Simulation summary

SmSnF7 (space group P2_1/c) by DFT-r2SCAN => average volume per atom 15.2 A^3/atom
Ba2Cu3ZnGe4 (space group P-4m2) by DFT-r2SCAN => average volume per atom 20.3 A^3/atom
NaGd2TaO6 (space group P2_1/c) by DFT-r2SCAN => average volume per atom 13.0 A^3/atom
CuHgSBr (space group Pmma) by r2SCAN+rVV10 => average volume per atom 23.5 A^3/atom; vs measured: volume = 23.77 Å³/atom (diffraction)
CeFeO3 (space group Pnma) by r2SCAN+U => average volume per atom 12.1 A^3/atom
Rb2KTiBr6 (space group Pmmn) by r2SCAN+U+rVV10 => average volume per atom 36.2 A^3/atom
CoS (cobalt(II) sulfide) (space group C2/m) by r2SCAN+rVV10 => average volume per atom 16.6 A^3/atom; vs measured: CoS (P63/mmc): volume = 12.66 Å³/atom (diffraction)
NH4CuCl3 (space group P-4m2) by r2SCAN+U => average volume per atom 12.6 A^3/atom
Zn2In2Bi (space group P4/mbm) by DFT-r2SCAN => average volume per atom 23.3 A^3/atom
TaRh2Te6 (space group C2/m) by r2SCAN+rVV10 => average volume per atom 25.2 A^3/atom
C10H10N4O8U (space group P-1) by r2SCAN+rVV10 => average volume per atom 10.4 A^3/atom
Y8NSe3S4 (space group R-3m) by DFT-r2SCAN => average volume per atom 21.5 A^3/atom
MgInTiCl6 (space group Cc) by r2SCAN+U+rVV10 => average volume per atom 27.0 A^3/atom
Ba4TeSe3 (space group I4/mmm) by r2SCAN+rVV10 => average volume per atom 37.9 A^3/atom
SrAu2Zn3 (space group C2/m) by DFT-r2SCAN => average volume per atom 20.6 A^3/atom
Rb3Pm3PaS8 (space group R-3m) by r2SCAN+rVV10 => average volume per atom 30.3 A^3/atom
TiMo (space group Cmmm) by DFT-r2SCAN => average volume per atom 16.0 A^3/atom
Ni5CuZn6 (space group Cmmm) by DFT-r2SCAN => average volume per atom 11.7 A^3/atom
orthorhombic barium disilicide by DFT-r2SCAN => average volume per atom 29.5 A^3/atom; vs measured: volume = 29.03 Å³/atom (diffraction)
Y5Sn3C (space group P6_3/mcm) by DFT-r2SCAN => average volume per atom 25.4 A^3/atom
CrSb2O2Se3 (space group I4/mmm) by DFT-r2SCAN => average volume per atom 17.9 A^3/atom
CoSCl (space group C2/m) by r2SCAN+rVV10 => average volume per atom 17.5 A^3/atom
LaRuGa (space group C2/m) by DFT-r2SCAN => average volume per atom 21.8 A^3/atom
Ba2CaMg3Sn4 (space group P-4m2) by DFT-r2SCAN => average volume per atom 31.0 A^3/atom
Li2MnGeSe4 (space group Pmn2_1) by DFT-r2SCAN => average volume per atom 24.0 A^3/atom
C14H12AgN3O5 (space group P-1) by r2SCAN+rVV10 => average volume per atom 9.7 A^3/atom
Y2RhPtIn4 (space group Amm2) by DFT-r2SCAN => average volume per atom 21.9 A^3/atom
La5Ir2Zn5 (space group C2/m) by DFT-r2SCAN => average volume per atom 24.9 A^3/atom
VGa3 (space group I4/mmm) by DFT-r2SCAN => average volume per atom 14.4 A^3/atom
Ac3UO6Cl3 (space group P6_3/m) by DFT-r2SCAN => average volume per atom 18.5 A^3/atom
VCrZn4 (space group F-43m) by DFT-r2SCAN => average volume per atom 14.1 A^3/atom
Sm2Mn3Cu9P7 (space group P-6) by DFT-r2SCAN => average volume per atom 14.3 A^3/atom; vs measured: volume = 14.62 Å³/atom (173 K, diffraction)